Simulation summary

TaTe2 (R-3m) by PBE+D3(BJ) -> V/N 25.9 Å³/atom; vs measured: TaTe2 (C2/m): volume = 26.32 Å³/atom (diffraction)
MnI2 (C2/m), uniaxially strained by +3.6% along [010] by rev-vdW-DF2 (remark: doubtful) -> reciprocal of the direction-averaged inverse hole effective mass 0.912 m₀
La3Ti3Al2C2 (P4mm) by r²SCAN+D3(BJ) -> N(E) within ~0.2 eV of EF 0.693 states/eV per atom
LiMnOF3 (P21) by r2SCAN -> total magnetic moment per atom 0.50 Bohr magnetons per atom
Sr2TiRuO6 (I4/m), constrained to the Sr2HfRuO6 lattice by vdW-DF -> N(E) within ~0.2 eV of EF 0.288 states/eV per atom, electron spin polarization in an energy window around EF -93.88 %, largest local magnetic moment (spin contribution) 1.324 μ_B
CuAsF4 (R-3m), constrained to the CuSbF4 lattice by LDA -> computed Eg (direct) 0.688 eV
CdCu (Amm2) by MACE-MPA-0 (machine-learned potential) -> V/N 17.8 Å³/atom
KYCd2Cl8 (Cm) by HSE06@PBE -> computed bandgap energy 4.48 eV